1. ScKS2 in R-3m: PET-MAD-S 1.6+D3(BJ) (machine-learned potential) cell volume per atom 22.5 Å3/atom; vs lab value: volume 22.76 Å³/atom (292 K, diffraction)
2. Ba2SrWO6 in C2/m: DFT-r2SCAN mean clamped-ion dielectric constant 4.103, mean long-wavelength refractive index 2.026
3. Rb₂ZrCl₄Br₂ in I4/m: DFT-r2SCAN (remark: doubtful) conduction-band effective mass 2.14 m_e
4. Ga in Cmcm, at 9 GPa: DFT-HSE06 lowest optical phonon frequency at Γ (imaginary shown as negative) 61.10 1/cm
5. Au₂CdGeSeSTe₂ in Cm: MS2 (remark: doubtful: the gap is so narrow that the bands may be crossed or inverted) computed energy gap 0.14 eV
6. Zr₃Ir₂NiZnAl₂ in Amm2: r²SCAN+SOC near-Fermi-level density of states (DOS, window half-width ≈ 0.2 eV) 0.577 states/eV per atom
7. intermetallic VAu in P4/mmm: PBEsol+SOC computed energy gap 0.00 eV
8. calcium cobalt silicide (CaCo₂Si₂) in I4/mmm: DFT-PBEsol enthalpy of formation -0.68 eV per atom
9. Cd4SnS3Se2 in Imm2: PET-OMAD-S (machine-learned potential) G_Hill 30.15 GPa, isotropic Young's modulus in the Voigt–Reuss–Hill (VRH) scheme 79.02 GPa, Hill-averaged Poisson ratio 0.310, polycrystalline longitudinal sound velocity 4.148 km/s, vt (polycrystal) 2.175 km/s, Debye temperature derived from elastic moduli 260.8 K
10. chalcopyrite ZnSnAs2 in I-42d: PET-OMAD-S (machine-learned potential) cell volume per atom 25.1 Å3/atom; vs lab value: volume 25.04 Å³/atom (diffraction)
11. Sr2AgAuO4 in C2/m, +1% biaxial strain in the (100) plane, other dimensions held: r²SCAN+rVV10 computed energy gap 1.11 eV
12. CdBe2Zn2Se5 in R3m: TASK hole effective mass (harmonic mean over directions) 0.585 m_e